Calculations on LuLaTe6 in Amm2 (-2.4% strain applied along the [100] axis) with PBE+D3(BJ) yield a volume of 29.5 Å³/atom.
With PET-OMAD-S+D3(BJ) (machine-learned potential), we obtain for Janus SnSSe (at 1 GPa) a volume of 21.7 Å³/atom.
With MACE-MPA-0 (machine-learned potential), we obtain for Pb2Ga in I4/mmm a volume of 27.6 Å³/atom.
With LDA, we obtain for full-Heusler TaFe2Al in Fm-3m a volume of 12.2 Å³/atom.
Calculations on WC-type NbN in P-6m2 with PBE yield a volume of 10.9 Å³/atom. When NbN (P-6m2) is measured, the volume is 10.44 Å³/atom (diffraction).
With GFN1-xTB (tight binding), we obtain for ZrTi3O8 in Cm a volume of 11.4 Å³/atom.
Calculations on NbNi9Al2 in P4/mmm (+0.75% uniaxial strain along [100]) with PET-MAD-S 1.6 (machine-learned potential) yield a volume of 11.3 Å³/atom.
Calculations on Ag3In3Pb2 in Pmm2 (at 4 GPa) with LAK yield a volume of 24.8 Å³/atom.